Simulation summary

InAlO3 [R3m], +1.2% biaxial strain in the (0001) plane
functional: GGA-PBEsol
elastic tensor component C33: 308.9 GPa
elastic tensor component C44: 104.1 GPa
energy relative to the unstrained structure: 3.091 meV per atom
average in-plane stress (tensile positive): 4.057 GPa
Poisson's ratio ν_H in the Hill approximation: 0.300
longitudinal sound velocity v_l (polycrystalline): 7.254 km s⁻¹

Be2MgP2 [P-3m1]
functional: PET-MAD-S 1.6 (machine-learned potential)
volume: 14.4 Å³ per atom

wurtzite AlN
functional: GGA-PBEsol
reciprocal of the direction-averaged inverse hole effective mass: 0.679 m_0

ZrPt3 [P63/mmc], on the lattice of ZrNi3
functional: GGA-PBE
remark: doubtful
density of electronic states g(E) within roughly 0.2 eV on either side of the Fermi level: 0.096 states/eV per atom

Pt2Al3 [P-3m1], +3% biaxial strain in the (0001) plane, other dimensions held
functional: GGA-PBEsol
energy relative to the unstrained structure: 31.05 meV per atom
average in-plane stress (tensile positive): 9.733 GPa

CaPt5 [P6/mmm]
functional: r²SCAN
density of electronic states g(E) within roughly 0.2 eV on either side of the Fermi level: 0.549 states/eV per atom
Drude plasma energy ħω_p averaged over directions: 5.091 eV
basal-plane Drude plasma energy ħω_p: 4.703 eV
c-axis Drude plasma frequency: 5.790 eV
direction-averaged ρλ: 11.96 10⁻¹⁶ Ω m²
(ρλ)_ab: 14.84 10⁻¹⁶ Ω m²

IK [Fm-3m], at 2 GPa
functional: GGA-PBEsol
remark: without LO-TO splitting
ω_max(Γ): 130 cm^-1
experimental value: IK (Fm-3m): highest zone-centre phonon = 101 cm⁻¹ (film, far-infrared transmission)

zinc-blende SZn [F-43m], -1% uniaxial strain along [110]
functional: GGA-PBEsol
crystal density: 4.239 g/cm³
average nearest-neighbor distance: 2.313 angstrom
minimum distance from S to its nearest neighbors: 2.313 angstrom
longest S bond length in the first coordination shell: 2.316 angstrom
experimental value: unstrained SZn (β (cubic), F-43m): density = 4.1 g/cm³ (theoretical density)

2H delafossite CuInO2
functional: GGA-PBEsol
crystal density: 6.447 g/cm³
average nearest-neighbor distance: 1.911 angstrom
unit-cell parameter a: 3.297 angstrom
c-axis lattice parameter: 11.51 angstrom
average of the 6 shortest interatomic distances from the In site: 2.177 angstrom

Al2AsGaP2 [I-4m2]
functional: GGA-PBEsol
elastic tensor component C13: 60.09 GPa
elastic tensor component C33: 123.4 GPa
elastic tensor component C44: 57.99 GPa
Poisson's ratio ν_H in the Hill approximation: 0.264
calculated Vickers hardness (empirical relation): 6.845 GPa
longitudinal sound velocity v_l (polycrystalline): 6.437 km s⁻¹

CuPt2 [P-3m1]
functional: GGA-PBEsol
(ρλ)_ab: 4.942 10⁻¹⁶ Ω m²
(ρλ)_c: 7.105 10⁻¹⁶ Ω m²

3C-SiC [F-43m], +1.8% shear strain between [001] and [110]
functional: PET-OMAD-S (machine-learned potential)
energy relative to the unstrained structure: 2.324 meV per atom
shear stress component: 4.006 GPa

AlIn2PSb2 [I-4m2], on the lattice of In2GaPSb2
functional: GGA-PBE
remark: doubtful: the gap is so narrow that the bands may be crossed or inverted
calculated energy gap: 0.06 eV

AuIn2 [Fm-3m], -2% uniaxial strain along [110]
functional: PET-MAD-S 1.6 (machine-learned potential)
volume: 23.6 Å³ per atom
experimental value: unstrained AuIn2 (Fm-3m): volume = 22.91 Å³/atom (diffraction)

AlIn2N3 [P-3m1]
functional: HSE06@PBE
calculated energy gap: 2.22 eV

BeZnS2 [P-4m2]
functional: GGA-PBEsol
volume: 16.6 Å³ per atom

ordered Ta0.5Nb0.5C [P4/mmm]
functional: GGA-PBEsol
remark: without LO-TO splitting
ω_max(Γ): 612 cm^-1

C2HfW [P-6m2]
functional: revTPSS
remark: doubtful: it includes the strain energy of another functional's geometry
formation enthalpy: -0.31 eV atom⁻¹

NbW [Pm-3m], 1 + 1 superlattice
functional: GGA-PBE
density of electronic states g(E) within roughly 0.4 eV on either side of the Fermi level: 0.623 states/eV per atom
Drude plasma energy ħω_p averaged over directions: 8.337 eV
direction-averaged ρλ: 6.694 10⁻¹⁶ Ω m²

bct In
functional: r²SCAN
volume: 26.3 Å³ per atom
experimental value: volume = 26.14 Å³/atom (diffraction)

delafossite AgInO2 [R-3m], +3.6% biaxial strain in the (0001) plane
functional: AM05
volume: 15.8 Å³ per atom
experimental value: unstrained AgInO2 (R-3m): volume = 14.63 Å³/atom (diffraction)

Al2NbRu3 [P4/mmm]
functional: GGA-PBEsol
formation enthalpy: -0.59 eV atom⁻¹

As2Nb [C2/m]
functional: PET-OMAD-S (machine-learned potential)
G_Hill: 74.25 GPa
E_VRH: 185.6 GPa
Poisson's ratio ν_H in the Hill approximation: 0.250
longitudinal sound velocity v_l (polycrystalline): 5.424 km s⁻¹
polycrystalline shear wave velocity: 3.133 km s⁻¹
θ_D from the mean sound velocity: 396.9 K

fcc Ir, -1.5% biaxial strain in the (001) plane
functional: optB88-vdW
(ρλ)_ab: 3.767 10⁻¹⁶ Ω m²
(ρλ)_c: 3.479 10⁻¹⁶ Ω m²
energy relative to the unstrained structure: 12.48 meV per atom
average in-plane stress (tensile positive): -9.336 GPa

GeSiC2 [R3m], +0.8% biaxial strain in the (0001) plane
functional: GGA-PBE
calculated energy gap: 0.45 eV

diamond-cubic Ge [Fd-3m], at 2 GPa
functional: GGA-PBEsol
G_Hill: 50.35 GPa
E_VRH: 124.2 GPa
elastic tensor component C11: 126.0 GPa
elastic tensor component C12: 53.25 GPa
elastic tensor component C44: 62.63 GPa
experimental value: Ge (Fd-3m) at ambient pressure: Young's modulus = 132 GPa, C12 = 48 GPa (single crystal, 300 K); Ge (cubic, Fd-3m) at ambient pressure: shear modulus = 53.82 GPa (298 K); Ge (diamond cubic, Fd-3m): C44 = 66.8 GPa (single crystal, 298 K, n-type, 45 ohm cm); Ge (diamond, Fd-3m) at ambient pressure: C11 = 124 GPa (298 K, ultrasound)

TiHfCN [P3m1]
functional: GGA-PBEsol
elastic tensor component C13: 117.8 GPa
elastic tensor component C33: 554.0 GPa
elastic tensor component C44: 116.4 GPa
Drude plasma energy ħω_p averaged over directions: 4.353 eV
basal-plane Drude plasma energy ħω_p: 3.619 eV
c-axis Drude plasma frequency: 5.537 eV

rutile MgF2 [P42/mnm], +2% uniaxial strain along [001], other dimensions held
functional: LAK
CBM effective mass: 0.52 m_0

hexagonal B2Nb
functional: PBE+rVV10L
density of electronic states g(E) within roughly 0.2 eV on either side of the Fermi level: 0.342 states/eV per atom
mean Fermi speed: 8.151 10⁵ m/s
Drude plasma energy ħω_p averaged over directions: 8.441 eV
basal-plane Drude plasma energy ħω_p: 8.335 eV
c-axis Drude plasma frequency: 8.652 eV
direction-averaged ρλ: 6.034 10⁻¹⁶ Ω m²

cubic Li2S
functional: LDA
CBM effective mass: 0.38 m_0

HfN2Nb [P-6m2]
functional: LDA
density of electronic states g(E) within roughly 0.2 eV on either side of the Fermi level: 0.328 states/eV per atom
mean Fermi speed: 4.804 10⁵ m/s
G_Hill: 187.3 GPa
E_VRH: 471.9 GPa
elastic tensor component C11: 590.7 GPa
elastic tensor component C12: 204.4 GPa

MoN2Ti [P-6m2], on the lattice of HfTiN2
functional: MACE-MPA-0 (machine-learned potential)
minimum optical phonon frequency ω_min at the Γ point (imaginary modes negative): -65.65 cm^-1